Lattice constant a: calculated and measured

Li2PtH6 (Fm-3m). Calculations give 6.691 Å with r²SCAN and 6.662 Å with HSE. Measurements give 6.768 Å (295 K, powder X-ray diffraction).

MnZrF6 (R-3). Calculations give 5.806 Å with r²SCAN and 5.797 Å with GGA-PBEsol. Measurements give 5.77 Å (hexagonal, LiSbF6 type, X-ray powder diffraction).

LaBi2O4I (P4/mmm). Calculations give 4.008 Å with r²SCAN. Measurements give 4.001 Å (diffraction).

Cu4TlS3 (P4/mmm). Calculations give 3.854 Å with r²SCAN and 3.795 Å with GGA-PBEsol. Measurements give 3.864 Å (4 K, neutron powder diffraction).

D019 Fe3Sn (P63/mmc). Calculations give 5.484 Å with r²SCAN and 5.467 Å with GGA-PBE. Experiment gives 5.463 Å (powder X-ray diffraction), 5.46 Å (DO19) and 5.464 Å (powder, X-ray diffraction).

BaCdGe (P63/mmc). Calculations give 4.7 Å with r²SCAN. In the lab it is 4.701 Å (diffraction).

L12 LuAl3. Calculations give 4.146 Å with GGA-PBEsol and 4.192 Å with GGA-PBE. Measurements give 4.187 Å (powder) and 4.186 Å.

YbPO4 (I41/amd). Calculations give 6.823 Å with r²SCAN, 6.744 Å with LDA and 6.855 Å with HSE. In the lab it is 6.816 Å (tetragonal), 6.808 Å (xenotime, single crystal, single-crystal X-ray diffraction), 6.809 Å (diffraction) and 6.824 Å (zircon).

CaWO4 (I41/a). Calculations give 5.234 Å with GGA-PBEsol, 5.152 Å with LDA and 5.305 Å with GGA-PBE. In the lab it is 5.24 Å (scheelite, powder, XRD) and 5.242 Å (scheelite, 298 K, X-ray diffraction).

vacancy-ordered double perovskite Cs2SnBr6. Calculations give 10.98 Å with r²SCAN, 11.15 Å with HSE and 10.49 Å with LDA. In the lab it is 10.79 Å (J1_1 (K2PtCl6 type), diffraction).

YPd2B2C (I4/mmm). Calculations give 3.752 Å with r²SCAN, 3.774 Å with GGA-PBE and 3.728 Å with GGA-PBEsol. Measurements give 3.71 Å and 3.76 Å.

CsTbS2 (R-3m). Calculations give 4.057 Å with GGA-PBEsol. Experiment gives 4.102 Å.